With r²SCAN, we obtain for PtGe (P213) a formation energy of -0.27 eV per atom. Experiment gives PtGe (Pnma) a formation enthalpy of -91 kJ/mol (by direct synthesis calorimetry). Calculations on Os$_{2}$Al$_{2}$Si (I4mm) with r²SCAN yield a formation energy of -0.59 eV per atom. With r2SCAN+U+rVV10, we obtain for Mn$_{3}$H$_{13}$P$_{7}$O$_{17}$ (P1) a formation energy of -1.53 eV per atom. With r²SCAN, we obtain for TiCo3Al2 (P-3m1) a formation energy of -0.55 eV per atom. With r²SCAN, we obtain for Sc3Hf6Ti3AsTe23 (P3) a formation energy of -0.96 eV per atom. With r2SCAN+rVV10, we obtain for TaNbO$_{5}$ (Cm) a formation energy of -3.00 eV per atom. With r²SCAN, we obtain for MgZnAlO2(BO3) (Pbam) a formation energy of -2.69 eV per atom. With r2SCAN+U, we obtain for strontium magnesium molybdenum oxide (I4/m) a formation energy of -2.87 eV per atom. With r²SCAN, we obtain for Ba$_{2}$ScIrO$_{3}$ (Cmcm) a formation energy of -2.56 eV per atom. Calculations on Co$_{2}$IrP$_{3}$I$_{5}$F$_{9}$ (C2) with r²SCAN yield a formation energy of -1.67 eV per atom. Calculations on RaAl$_{3}$Si (P4/nmm) with r²SCAN yield a formation energy of -0.18 eV per atom. With r2SCAN+rVV10, we obtain for Na$_{3}$InSb$_{2}$ (Ibam) a formation energy of -0.47 eV per atom.